First-principles data

CaCdGe2As4 [P1] by PBEsol → calculated energy gap 0.0 eV
Mg2ScNi9 [R-3m], under biaxial strain of -1% in the (0001) plane by GAM → calculated energy gap 0.0 eV
MnGe4S5 [I4], spins antiparallel between neighbouring (101) planes by CAM-B3LYP → calculated energy gap 2.7 eV
carbon dioxide phase III by DD-RSH-CAM → calculated energy gap 12.4 eV
USb2 [P4/nmm] by HSE06 (remark: not the ground state) → calculated energy gap 0.0 eV [measured: band gap = 0 eV (a metal, no gap)]
wurtzite ZnTe [P63mc] by DD-r2SCANH → calculated energy gap 2.4 eV [measured: ZnTe (P63mc): band gap = 2.3 eV (nanostructure, micro-photoluminescence of single nanowires at room temperature)]
LiCrS2 [C2/m] by optB88-vdW → calculated energy gap 0.8 eV
Cu2CdSnSe3Te [Aem2] by PBEsol → calculated energy gap 0.0 eV
Sn3Br2I4 [P-3m1] by r2SCAN0 → calculated energy gap 3.1 eV
mitrofanovite Pt3Te4 [R-3m] by vdW-DF-cx → calculated energy gap 0.0 eV [measured: band gap = 0 eV (trigonal layered mitrofanovite, metallic, no gap)]
La4CoBiSb [Amm2] by r2SCAN+rVV10 → calculated energy gap 0.0 eV
MgVF6 [C2/m] by HISS → calculated energy gap 3.7 eV
Zr2MoGe2 [P4/mbm], +2% biaxial strain in the (100) plane by PBEsol+DMFT → calculated energy gap 0.0 eV
ordered PbSe0.4S0.4Te0.2 [Immm], cell parameters taken from Ba5Se2S2Te by M05 → calculated energy gap 1.7 eV
ZrMo2Se8 [P-3m1] by HSE06+D3(BJ) → calculated energy gap 0.6 eV
Tl2MnSnTe4 [I-42m], -2% biaxial strain in the (001) plane by GW (G0W0@r2SCAN) → calculated energy gap 0.9 eV